Computed values

trigonal AlThSbO₆ (P312, No. 149)
functional: HSE06
theoretical Eg (direct): 6.02 eV
mass density: 7.05 g/cm^3
decomposition energy ΔEd (compound minus competing phases): 12 meV atom⁻¹

orthorhombic LaSbS₃ (P2₁2₁2₁, No. 19)
functional: HSE06
theoretical Eg (direct): 2.53 eV
theoretical band gap including spin-orbit coupling: 2.01 eV

rhombohedral RhSn₆Ir₃S₆ (R3̄, No. 148)
functional: HSE06
theoretical Eg (direct): 1.12 eV
theoretical band gap including spin-orbit coupling: 1.15 eV

orthorhombic LiNdTi₂O₆ (Pmc2₁, No. 26)
functional: HSE06
remark: 4f levels left out
theoretical Eg (direct): 4.81 eV

cubic Li₃NbS₄ (P4̄3m, No. 215)
functional: HSE06
theoretical Eg (direct): 4.08 eV
theoretical band gap including spin-orbit coupling: 3.79 eV

K2MgS2 (Ibam)
functional: HSE06
theoretical Eg (direct): 4.16 eV

orthorhombic Ba₃FeSbO₇ (Cmcm, No. 63)
functional: r2SCAN+U
theoretical Eg (direct): 2.56 eV

cubic Dy₃Ag₃Sb₄ (I4̄3d, No. 220)
functional: HSE06
remark: 4f levels left out
theoretical Eg (direct): 1.08 eV

tetragonal ZnBeSe₂ (P4̄m2, No. 115)
functional: HSE06
theoretical Eg (direct): 3.57 eV
theoretical band gap including spin-orbit coupling: 3.40 eV

tetragonal CdZnSe₂ (P4̄m2, No. 115)
functional: HSE06
theoretical Eg (direct): 1.80 eV
theoretical band gap including spin-orbit coupling: 1.66 eV
experiment: CdZnSe2 (alloy, F-43m): band gap 2.1 eV (experimental value quoted from Adachi's 2009 compilation)

trigonal MgZn₄S₅ (P3m1, No. 156)
functional: HSE06
theoretical Eg (direct): 3.50 eV

monoclinic BaGd₂Si₃O₁₀ (P2₁/m, No. 11)
functional: HSE06
theoretical Eg (direct): 6.56 eV

Ge2BSb (I-42d)
functional: HSE06
theoretical Eg (direct): 0.38 eV
theoretical band gap including spin-orbit coupling: 0.12 eV

Mn2VO5 (Pnma)
functional: HSE06
theoretical Eg (direct): 2.71 eV
mass density: 4.09 g/cm^3
decomposition energy ΔEd (compound minus competing phases): 29 meV atom⁻¹

monoclinic Ba₆Tb₂Al₄O₁₅ (P2/c, No. 13)
functional: HSE06
remark: 4f levels left out
theoretical Eg (direct): 5.55 eV

HfSe2I2 (C2/m)
functional: HSE06
theoretical Eg (direct): 2.31 eV
theoretical band gap including spin-orbit coupling: 2.17 eV
mass density: 5.22 g/cm^3
decomposition energy ΔEd (compound minus competing phases): 0 meV atom⁻¹

spinel MgRh₂O₄
functional: HSE06
theoretical Eg (direct): 3.10 eV

TiGeO4 (Cmmm)
functional: HSE06
theoretical Eg (direct): 2.90 eV

orthorhombic Gd₅Y₃O₁₂ (I2₁2₁2₁, No. 24)
functional: HSE06
theoretical Eg (direct): 5.33 eV

orthorhombic Bi₂In₄O₉ (Pbam, No. 55)
functional: HSE06
theoretical Eg (direct): 3.75 eV

rhombohedral Cs₃In₂Cl₉ (R3̄c, No. 167)
functional: HSE06
theoretical Eg (direct): 5.03 eV
theoretical band gap including spin-orbit coupling: 5.03 eV
mass density: 3.41 g/cm^3
decomposition energy ΔEd (compound minus competing phases): -14 meV atom⁻¹

monoclinic Ba₂PbO₃ (P2₁/c, No. 14)
functional: HSE06
theoretical Eg (direct): 3.52 eV
theoretical band gap including spin-orbit coupling: 3.38 eV

Cu2CdGeSe4 (Pmn21)
functional: HSE06
theoretical Eg (direct): 0.98 eV
theoretical band gap including spin-orbit coupling: 0.92 eV
experiment: band gap 1.27 eV (powder, external quantum efficiency edge), band gap 1.2 eV (wurtz-stannite, 300 K, direct)

tetragonal Mg₂Zn₃Se₅ (I4̄m2, No. 119)
functional: HSE06
theoretical Eg (direct): 2.84 eV

orthorhombic CaTiO₃ (Pnma, No. 62)
functional: r2SCANh
theoretical Eg (direct): 3.68 eV
mass density: 4.08 g/cm^3
decomposition energy ΔEd (compound minus competing phases): -33 meV atom⁻¹
experiment: smallest direct gap 3.5 eV (orthorhombic perovskite, Gamma-Gamma, approximate), density 4.0439 g/cm³ (perovskite, orthorhombic (Pcmn), 298 K, X-ray diffraction)

triclinic NiTe₇Se₈O₃₂ (P1, No. 1)
functional: HSE06
theoretical Eg (direct): 3.73 eV

orthorhombic DyAsTe (Pnma, No. 62)
functional: HSE06
remark: 4f levels left out
theoretical Eg (direct): 0.57 eV
theoretical band gap including spin-orbit coupling: 0.49 eV

monoclinic Bi₂(SeO₃)₂(SeO₄) (C2/c, No. 15)
functional: HSE06
theoretical Eg (direct): 5.11 eV
theoretical band gap including spin-orbit coupling: 4.51 eV

pseudowollastonite-type SrGeO3 (C2/c)
functional: HSE06
theoretical Eg (direct): 5.34 eV
experiment: SrGeO3 (cubic perovskite, Pm-3m): smallest direct gap 3.5 eV

orthorhombic HgZn₃Te₄ (Pmn2₁, No. 31)
functional: r2SCAN+rVV10
theoretical Eg (direct): 1.18 eV

cubic Cd₃BeS₄ (P4̄3m, No. 215)
functional: HSE06
theoretical Eg (direct): 2.80 eV
theoretical band gap including spin-orbit coupling: 2.78 eV

cubic InAl₃As₄ (P4̄3m, No. 215)
functional: HSE06
theoretical Eg (direct): 2.17 eV
theoretical band gap including spin-orbit coupling: 2.04 eV